At the r²SCAN level, W₂RuCu (I4/mmm, No. 139) (remark: without LO-TO splitting) shows a maximum zone-center phonon frequency (no LO-TO splitting) of 235 1/cm.

At the PBEsol level, NaCl-type hafnium carbide (at 4 GPa) shows an e-ph coupling constant of 0.171 and an average distance an electron travels between collisions at 300 K of 25.59 nm.

At the PET-OMat-S (machine-learned potential) level, GaAlBP₃ (P3m1, No. 156) shows a formation enthalpy of -0.25 eV atom⁻¹.

At the PBEsol level, hexagonal close-packed ruthenium (at 9 GPa) (remark: without LO-TO splitting) shows a maximum zone-center phonon frequency (no LO-TO splitting) of 285 1/cm.

According to PBEsol, ZnSiN2 (P3m1) (+1% biaxial strain in the (0001) plane) has a direction-averaged hole mass mh (harmonic mean) of 0.610 m0, an arithmetic mean of the Voigt and Reuss shear moduli of 92.67 GPa, a VRH Young's modulus of 236.3 GPa, an elastic stiffness constant C11 of 304.6 GPa and an elastic stiffness constant C12 of 116.9 GPa.

Experimentally, NbN (Fm-3m) has a plasma energy of 9.15 eV (film, Drude-Lorentz fit to a published dielectric function). At the AM05 level, WC-type NbN (P-6m2) (remark: doubtful) shows a c-axis Drude plasma frequency of 1.423 eV.

At the PBEsol level, AuCu3-type ScIn3 (Pm-3m) (remark: without LO-TO splitting) shows a maximum zone-center phonon frequency (no LO-TO splitting) of 190 1/cm.

Experiment gives NbC (Fm-3m) a density of 7.8 g/cm³ (298 K). According to r²SCAN, niobium carbide (Pm3̄m, No. 221) has a ρ_calc of 6.259 g/cm3, an average nearest-neighbor distance of 2.185 Å, a lattice parameter a of 4.371 Å and an average distance from the C site to its 4 nearest neighbors of 2.185 Å.

At the AM05 level, rock-salt cadmium selenide shows a ⟨vF⟩ of 4.311 10⁵ m/s and an energy difference ΔE with respect to the wurtzite phase of 131.7 meV per atom.

Experiment gives V (Im-3m) a volume of 13.94 Å³/atom (diffraction). According to r²SCAN, V (Im-3m) has a volume of 13.3 Å³ per atom.

According to PBEsol, Cs4ClF3 (Pm-3m) has a volume of 31.3 Å³ per atom.

At the PBEsol level, C15 HfZn2 (Fd-3m) (+1.6% biaxial strain in the (001) plane) shows a ρab (phonon-limited, 300 K) of 67.02 uOhm cm, a phonon-induced electrical resistivity in the c direction at 300 K of 81.42 uOhm cm, an e-ph coupling constant of 0.796 and an average distance an electron travels between collisions at 300 K of 1.752 nm.